* (11-20)-oriented InGaNAs surface (No. 160), 5.6 Å thick film: hybrid DFT (HSE06) theoretical band gap 0.91 eV
* Ru3Co4Rh (Pmm2): DFT (r2SCAN) theoretical band gap 0.00 eV
* (001)-oriented bcc tantalum surface, 11.5 Å thick film: hybrid DFT (HSE06) theoretical band gap 0.00 eV [measured: bulk Ta (Im-3m): band gap 0 eV (a metal, no gap)]
* (001)-oriented Hf4AuS8 surface (No. 216), 10.4 Å thick film: hybrid DFT (HSE06) theoretical band gap 0.00 eV
* Ba2Sr8Mg (C2/m): HSE12s theoretical band gap 0.00 eV
* lanthanum cobalt oxyphosphide (LaCoPO) (No. 129): DFT-PBEsol theoretical band gap 0.00 eV [measured: band gap 0 eV (metallic, no gap)]
* Cs3KTe2Cl8I4 (No. 115): RS-DDH theoretical band gap 3.32 eV
* (11-20)-oriented CaZnSi surface (No. 194), 8.4 Å thick film: DFT-PBEsol theoretical band gap 0.19 eV
* (100)-oriented Rh4Ni5 surface (No. 139), 15.5 Å thick film: DFT-PBEsol theoretical band gap 0.00 eV
* MgCuAs (P63mc): hybrid DFT (HSE06) theoretical band gap 0.41 eV
* (001)-oriented MnIr2Ni6 surface (No. 2), 10.8 Å thick film: DFT (r2SCAN) (remark: not the ground state) theoretical band gap 0.00 eV
* (100)-oriented Li5CuO4 surface (No. 2), 6.6 Å thick film: r²SCAN+D3(BJ) theoretical band gap 1.58 eV